Calculated properties

Q: What does GGA-PBE give for MoFeAs2 in #31?
A: The electronic density of states near the Fermi level (within about 0.2 eV) is 0.583 states/eV per atom, the spin polarization P close to the Fermi level is -56.07 % and the maximum spin magnetic moment on a single atom is 1.933 μ_B.

Q: What does GGA-PBE give for NbZr3N4 in #187?
A: The mean atomic volume is 12 Å³/atom.

Task: estimate the GGA-PBEsol result for Ge5SnSiC5 in #6 (uniaxially strained by -1% along [010]).
Answer: electronic density of states near the Fermi level (within about 0.4 eV) 0.142 states/eV per atom, strain energy 1.236 meV atom⁻¹ and uniaxial stress (+ tensile, − compressive) -2.711 GPa

Task: estimate the GGA-PBE result for SnSi5C6 in #156 ((0001) in-plane biaxial strain of -0.8%).
Answer: mean atomic volume 11 Å³/atom

Experimentally, KLuS2 (R-3m) has a volume of 24.61 Å³/atom (301 K, diffraction).
Task: estimate the PBEsol+D3(BJ) result for KLuS2 in R-3m.
Answer: mean atomic volume 23 Å³/atom

Task: estimate the r²SCAN result for AlIn3O6 in #148 (ordered R3 structure with 12% unlike-atom pairs) (remark: doubtful: it includes the strain energy of another functional's geometry).
Answer: total energy with respect to the R3 configuration with 50% unlike-atom pairs 24.87 meV atom⁻¹

Q: What does MACE-MPA-0 (machine-learned potential) give for Ru3PtNi8 in C2/m?
A: The incompressibility is 231 GPa.

Q: What does GGA-PBE give for PtSi in #194?
A: The electronic density of states near the Fermi level (within about 0.2 eV) is 0.349 states/eV per atom and the avg. Fermi velocity v_F is 8.865 10⁵ m/s.

Q: What does r²SCAN give for AlGaB4N6 in Pm (-1% biaxial strain in the (001) plane)?
A: The mean atomic volume is 7 Å³/atom.

Q: What does DFT-LDA give for VHfO4 in #119 (starting from the F222 structure)?
A: The mean atomic volume is 12 Å³/atom.

Task: estimate the r2SCAN+D3(BJ) result for In3TeSeS in #8 (at 1.5 gigapascals).
Answer: mean atomic volume 29 Å³/atom

Q: What does GGA-PBE give for MgGeO3 in #12 (+3% equibiaxial strain in (001), other strain components zero)?
A: The effective mass of electrons is 0.29 m_e.

Task: estimate the PET-OMAD-S (machine-learned potential) result for SiGe7 in #156 (uniaxially strained by -3% along [0001]) (remark: without LO-TO splitting).
Answer: ω_max(Γ) 395 1/cm

Q: What does DFT-LDA give for ScGa2PO7 in Cm (+0.75% uniaxial strain along [010]) (remark: doubtful)?
A: The m_h* (harmonic average over directions) is 4.375 m_e.

When SnO2 (P42/mnm) is measured, the highest zone-centre phonon is 781 cm⁻¹ (Raman).
Q: What does GGA-PBEsol give for rutile SnO2 in P42/mnm (remark: without LO-TO splitting)?
A: The ω_max(Γ) is 733 1/cm.

Task: estimate the GGA-PBEsol result for ZrNiO3 in #148.
Answer: mean atomic volume 11 Å³/atom

Q: What does r²SCAN give for Ni3PtGeSi3 in #6 (uniaxially strained by -1% along [100])?
A: The mean atomic volume is 13 Å³/atom.

Task: estimate the SevenNet-l3i5 (machine-learned potential) result for Mg3Zn4O7 in R3m (-1% biaxial strain in the (11-20) plane).
Answer: strain energy 1.631 meV atom⁻¹ and avg. in-plane stress (+ = tension) -2.107 GPa

Q: What does r²SCAN give for alpha-AlH3 (at 1.5 gigapascals)?
A: The lowest zone-center optical phonon frequency (negative if imaginary) is 329.7 1/cm.

Q: What does HSE give for Bi2Sb2Se3Te3 in Pm?
A: The theoretical smallest direct gap is 0.442 eV.

Q: What does GGA-PBE give for Mn2AlSb in P21 (+2% uniaxial strain along [001])?
A: The mean atomic volume is 15 Å³/atom.

Q: What does r²SCAN give for Sn3Ge3N8 in C2?
A: The theoretical smallest direct gap is 1.083 eV.

As measured, SiC (R3m) has a volume of 10.34 Å³/atom (27-layer polytype, diffraction).
Task: estimate the MEAM (force field) result for 27R-SiC in R3m.
Answer: mean atomic volume 10 Å³/atom

Q: What does r²SCAN give for AuFeOS in R3m?
A: The magnetization M is 0.5 μB/atom.

Task: estimate the MACE-MPA-0 (machine-learned potential) result for wurtzite InN in P63mc (-1.2% biaxial strain in the (11-20) plane).
Answer: lowest zone-center optical phonon frequency (negative if imaginary) 89.80 1/cm

Task: estimate the r²SCAN result for Sr2HfTiO6 in P4/mmm (remark: doubtful).
Answer: m_h* (harmonic average over directions) 1.329 m_e

Task: estimate the DFT-LDA result for SnTiSe4 in #65.
Answer: mean atomic volume 24 Å³/atom

Task: estimate the GGA-PBEsol result for NbErO4 in #119 ((001) in-plane biaxial strain of +2%).
Answer: magnetization M 0.5 μB/atom

Task: estimate the rev-vdW-DF2 result for h-BN in P63/mmc (+2% biaxial strain in the (0001) plane, other dimensions held).
Answer: strain energy 22.59 meV atom⁻¹ and avg. in-plane stress (+ = tension) 19.66 GPa

Task: estimate the GGA-PBE result for AlNiY3S7 in #173 ((0001) in-plane biaxial strain of -2%) (remark: not the ground state; doubtful).
Answer: maximum spin magnetic moment on a single atom 0.036 μ_B

Task: estimate the GGA-PBEsol result for ZnCdMg2O4 in #99 (uniaxially strained by +0.8% along [110]) (remark: without LO-TO splitting).
Answer: ω_max(Γ) 567 1/cm

Task: estimate the GGA-PBE result for Cr2PAs in #187 (at 6 gigapascals).
Answer: electronic density of states near the Fermi level (within about 0.2 eV) 0.729 states/eV per atom, spin polarization P close to the Fermi level 16.74 % and maximum spin magnetic moment on a single atom 2.001 μ_B